Calculated properties

Formula  Symmetry  System  experimental value  Functional  Remark  Result
AlSiP$_3$  Pnma, No. 62  -  volume = 17.61 Å³/atom (diffraction)  MACE-MPA-0 (machine-learned potential)  -  V/N 18 A^3/atom
Pt5Cu  Cmmm  -  -  PET-OMat-S (machine-learned potential)  -  min. optical phonon freq. at Γ (imag. as negative) 90.50 1/cm
Cu$_2$ZnSnSSe$_3$  P1, No. 1  P incorporated on the S sublattice (P$_{S}$), on 1 of 4 sublattice sites  Cu2ZnSn(S0.25Se0.75)4 (alloy, kesterite, I-4): optical gap = 1.1 eV (film, solar cell absorber, S/(S+Se) ratio by EDS, external quantum efficiency)  HSE06  -  calculated largest gap near E$_F$ 0.670 eV; calculated E$_{LUMO}$ − E$_{HOMO}$ 0.000 eV
Pt$_9$Pd$_2$Sb  P4/mmm, No. 123  Ag incorporated on the Pd sublattice (Ag$_{Pd}$), on 1 of 8 sublattice sites  -  HSE06  -  DOS near E$_F$ (about ±0.4 eV) 0.799 states/eV per atom
Al$_3$B$_3$P$_4$As$_2$  Cm, No. 8  In incorporated on the B sublattice (In$_{B}$) (next to 1 As and 3 P), on 1 of 6 sublattice sites  -  r2SCAN+D3(BJ)+SOC  -  calculated largest gap near E$_F$ 0.550 eV; calculated E$_{LUMO}$ − E$_{HOMO}$ 0.550 eV
Sc2Ge2Se5  Cm  (010) surface, 5.5 Å film  -  r2SCAN  -  surface formation energy 0.2 J/m2
TaRhNiCu  I$\bar{4}$m2, No. 119  -  -  SevenNet-l3i5 (machine-learned potential)  -  min. optical phonon freq. at Γ (imag. as negative) 110.4 1/cm
Ta$_2$Pt$_3$S$_2$Se$_8$  P$\bar{1}$, No. 2  Nb incorporated on the Ta sublattice (Nb$_{Ta}$), on 1 of 4 sublattice sites  -  r2SCAN+D3(BJ)  -  length of lattice vector a 3.594 angstrom; b 8.359 angstrom; c-axis lattice parameter 11.27 angstrom; doped-site bond distance d$_{avg}$, averaged over the 6 nearest neighbours 2.638 angstrom; lattice volume change on a per-atom basis 0.343 %
ordered LiTiPtAl$_{0.25}$Ga$_{0.75}$  I4mm, No. 107  -  -  PET-OMAD-S (machine-learned potential)  -  max. Γ phonon freq. (computed cell) 446.8 1/cm
Ba7Al13  P-3m1  La substituting for Ba (site 2 of 4), 1 in 14  -  PBEsol  -  length of lattice vector a 5.933 angstrom; c-axis lattice parameter 16.92 angstrom; doped-site bond distance d$_{avg}$, averaged over the 16 nearest neighbours 3.470 angstrom; lattice volume change on a per-atom basis -1.075 %
BaPdGa$_6$  P4/mmm, No. 123  neutral Ga vacancy (V$_{Ga}$) (next to 5 Ga), 32-atom supercell, referenced to the pure elements  -  SOGGA11  doubtful: it includes the strain energy of another functional's geometry  formation energy E$_f$ 1.3 eV
ordered In$_{1.5}$Al$_{0.5}$NAs  Cm, No. 8  Sn incorporated on the In sublattice (Sn$_{In}$) (next to 1 N), on 1 of 12 sublattice sites  -  r2SCAN+rVV10  -  energy of substitution 0.4 eV